* ordered Sn0.2Si0.8C [R3m], Ga(Si) center (site 2 of 4), on 1 of 12 sublattice sites: PBE cell parameter a 3.199 Å, length of lattice vector c 39.70 Å, average of the 4 shortest interatomic distances from the doping site 2.057 Å, per-atom volume change ΔV/V0 1.080 %
* Ga3TeSeS, sheet: MACE-MPA-0 (machine-learned potential) mixing energy relative to isostructural Ga3TeSe2 and Ga3TeS2 sheets 2.901 meV/atom
* TaGe2 [P6222]: MACE-MPA-0 (machine-learned potential) volume 16 A^3/atom [experiment: volume = 15.79 Å³/atom (diffraction)]
* ordered Ga0.5Al0.5N(11-20) [R3m], film 7.8 angstroms in thickness: LDA IP 5.8 eV
* MnSn2 [I4/mcm], (101) surface, 10.3 Å film: PBEsol electron work function 4.4 eV
* HfZr2CN2 [P3m1]: PBEsol density of states N(E) averaged over approximately EF ± 0.4 eV 0.277 states/eV per atom, modulus of rigidity (Hill average) 176.0 GPa, Young's modulus (Voigt–Reuss–Hill average) 431.9 GPa, elastic modulus C11 491.6 GPa, elastic modulus C12 137.1 GPa, elastic modulus C13 164.4 GPa
* AlBNP(11-20) [P3m1], film 9.5 angstroms in thickness: r2SCAN average nearest-neighbor distance ⟨dNN⟩ 1.716 Å, film thickness measured between the outermost atomic centers 8.436 Å, shortest interatomic distance 1.409 Å
* Mn3Sn, (0001) slab, ca. 8 Å thick, outermost manganese exchanged for titanium: r2SCAN density of states N(E) averaged over approximately EF ± 0.2 eV 0.799 states/eV per atom, spin polarization near EF 1.20 %, highest spin moment of any atom 2.706 μB
* ordered CdS0.75Te0.25 [Pmm2]: Stillinger-Weber (force field) volume 27 A^3/atom
* NbN, (11-20) slab, ca. 8 Å thick, outermost niobium exchanged for tantalum: PBE density of states N(E) averaged over approximately EF ± 0.2 eV 0.443 states/eV per atom
* ordered Cd0.5Mg0.5S(11-20) [P3m1], film 6.1 angstroms in thickness: PBEsol IP 6.2 eV
* cubic Laves phase CaNi2, Mn(Ni) center, doped with 25% manganese: RPBE density of states N(E) averaged over approximately EF ± 0.4 eV 0.615 states/eV per atom, spin polarization near EF -14.72 %, net μ_spin per cell 4.001 μB, highest spin moment of any atom 3.314 μB
* Ti2HfCN2(110) [I4/mmm], film 6.6 angstroms in thickness: PBEsol surface energy γ 1.4 J/m^2
* TiSiO4 [P2], Sb(Ti) center (site 2 of 2), on 1 of 6 sublattice sites: PBE substitution energy 6.7 eV
* YFeNi2Pt2 [Amm2]: SevenNet-0 (machine-learned potential) volume 16 A^3/atom
* Si3GeSn2(11-20) [P3m1], 4.1 Å film with H-terminated surfaces: r2SCAN E_vac − E_CBM 3.0 eV